First-principles data

ordered TaW0.25Mo0.75N2 (C2/m, monoclinic) ((010) in-plane biaxial strain of +2.25%) was studied in LDA, where its computed band gap equals 0.00 eV.
Within PBE+D3(BJ), CuInSSe (P3m1, trigonal) is found to have a density of states N(E) averaged over approximately E_F ± 0.2 eV of 0.177 states/eV per atom and an average Fermi velocity of 2.665 10⁵ m/s.
Within GGA-PBE, ordered PbS0.25Se0.5Te0.25 (Pm, monoclinic) is found to have an effective mass of electrons of 0.53 m_0.
Within HSE06@PBE, ordered Ga0.5Al0.5As0.5Sb0.5 (R3m, rhombohedral) ((0001) in-plane biaxial strain of +1%) is found to have a computed minimum vertical band gap of 0.768 eV.
Within GGA-PBEsol, CuBaF3 (Pm-3m, cubic) (remark: doubtful) is found to have a density of states N(E) averaged over approximately E_F ± 0.2 eV of 0.129 states/eV per atom.
GeSi2 (P-3m1) (+1.2% biaxial strain in the (0001) plane) was studied in PBE0, where its computed band gap equals 1.86 eV.
KLaCo2O6 (P4/mmm, tetragonal) was studied in MACE-MPA-0 (machine-learned potential), where its volume per atom equals 11.5 Å3/atom.
ScGe2SbTe5 (P3m1) was studied in rev-vdW-DF2 (remark: doubtful: the k-points may have missed a band edge, or a crossing of bands), where its effective mass of electrons equals 0.58 m_0.
spinel cadmium aluminate (Fd-3m, cubic) was studied in LAK, where its computed band gap equals 3.64 eV.
RbPb2I5 (I4/mcm, tetragonal) ((110) in-plane biaxial strain of +2.25%) was studied in PBE+D3(BJ), where its volume per atom equals 40.4 Å3/atom.
Within HSE, TiSiO4 (titanium orthosilicate) (P-3m1, trigonal) is found to have a computed band gap of 4.80 eV.
Within GGA-PBE, ordered Mg0.4Zn0.6O (R3m, rhombohedral) (-2.4% (0001) biaxial strain, out-of-plane dimension fixed) is found to have an E(ε) − E(0) of 14.20 meV/atom and a mean in-plane normal stress in the tension-positive convention of -7.760 GPa.
When unstrained GeO2 (rutile, P42/mnm) is measured, the band gap is 4.68 eV. GeO2 (germanium dioxide) (C2/c, monoclinic) ((001) in-plane biaxial strain of -0.8%) was studied in PBE0@PBE, where its computed minimum vertical band gap equals 6.069 eV.
Ti4Al2CN (P-3m1, trigonal) ((0001) in-plane biaxial strain of -0.5%) was studied in SevenNet-0 (machine-learned potential), where its E(ε) − E(0) equals 0.504 meV/atom and its mean in-plane normal stress in the tension-positive convention equals -1.201 GPa.
TiV2NbO8 (Pm, monoclinic) was studied in GGA-PBEsol, where its shortest V–neighbor distance in the first coordination shell equals 1.752 Å and its distance from V to its farthest first-shell neighbor equals 1.986 Å.
When PbS (Fm-3m) is measured, the volume is 25.86 Å³/atom (120 K, diffraction). B1 lead sulfide was studied in LAK, where its volume per atom equals 28.4 Å3/atom.
Within revPBE, KLaHf2Se6 (P4/mmm) is found to have a ΔH_f of -1.30 eV atom⁻¹.
TaSSe (P-3m1, trigonal) (ordering with P-3m1 symmetry, 10% of pairs unlike) was studied in SevenNet-0 (machine-learned potential) (remark: doubtful: it includes the strain energy of another functional's geometry), where its relative energy vs. P63mc ordering equals 2.014 meV/atom.
In the lab, NbN (Fm-3m) shows a volume of 10.50 Å³/atom (diffraction). Within SCAN, cubic niobium nitride is found to have a volume per atom of 11.0 Å3/atom.
Within MACE-MPA-0 (machine-learned potential), ordered Ba0.5Ca0.5SnO3 (Fm-3m, cubic) (same cell size and shape as BaCaTi2O6) is found to have a polycrystalline shear modulus in the Voigt-Reuss-Hill approximation of 122.0 GPa, an aggregate Young's modulus Y (VRH) of 315.3 GPa, an elastic stiffness coefficient c11 of 466.1 GPa, an elastic stiffness coefficient c12 of 145.8 GPa, an elastic stiffness coefficient c44 of 101.7 GPa and a Poisson's ratio ν_H in the Hill approximation of 0.292.
Experiment gives BeO (P63mc) a band gap of 10.59 eV (wurtzite). Within GW (G₀W₀@PBE), wurtzite beryllium oxide is found to have a computed band gap of 10.37 eV.
β-NiZn (Pm-3m, cubic) was studied in GGA-PBEsol, where its density of states N(E) averaged over approximately E_F ± 0.2 eV equals 0.604 states/eV per atom and its average Fermi velocity equals 4.387 10⁵ m/s.
Within r²SCAN, SrC2N2Se2 (C2/c, monoclinic) (same cell size and shape as SrC2N2S2) (remark: doubtful) is found to have a m_h* (harmonic average over directions) of 1.417 m_0.
Within GGA-PBE, ordered TaW1.5Mo0.5N3 (P3m1, trigonal) is found to have a density of states N(E) averaged over approximately E_F ± 0.4 eV of 0.637 states/eV per atom.
Within GGA-PBE, Mg5ZnO6 (C2/m, monoclinic) (+1.5% (010) biaxial strain, out-of-plane dimension fixed) is found to have an E(ε) − E(0) of 4.741 meV/atom and a mean in-plane normal stress in the tension-positive convention of 5.432 GPa.
Within LDA, Hf2Co12P7 (P-6, hexagonal) (without spin polarization) (remark: doubtful: it includes the strain energy of another functional's geometry) is found to have an E − E(FM start) of 5.46 meV per Co atom.
FeCoB (Ima2, orthorhombic) was studied in GGA-PBEsol, where its ΔH_f equals -0.35 eV atom⁻¹.
Within GGA-PBE, Li2Br3 (R-3c) (at 4 GPa) is found to have a density of states N(E) averaged over approximately E_F ± 0.2 eV of 1.035 states/eV per atom.
Within GGA-PBEsol, In3N2Sb (Imm2, orthorhombic) is found to have a volumetric mass density of 6.779 g/cm³, a mean nearest-neighbour distance of 2.285 Å, a lattice parameter along the a axis of 3.698 Å, a lattice parameter b of 11.70 Å, a cell parameter along the c axis of 5.595 Å and a mean distance between the nitrogen site and the 4 closest atoms of 2.193 Å.
Bi5SbSe4Te5 (Cm, monoclinic) (+2.4% (001) biaxial strain, out-of-plane dimension fixed) was studied in HSE06@PBE, where its computed band gap equals 0.32 eV.
Pb2SeTe (P4/mmm) was studied in r²SCAN, where its volumetric mass density equals 7.976 g/cm³, its mean nearest-neighbour distance equals 3.185 Å, its lattice parameter along the a axis equals 4.504 Å, its cell parameter along the c axis equals 6.372 Å and its mean distance between the lead site and the 6 closest atoms equals 3.185 Å.
ordered Ti0.75Zr0.25Si (Pmmm, orthorhombic) ((010) in-plane biaxial strain of +1.6%) was studied in GGA-PBEsol, where its computed band gap equals 0.00 eV.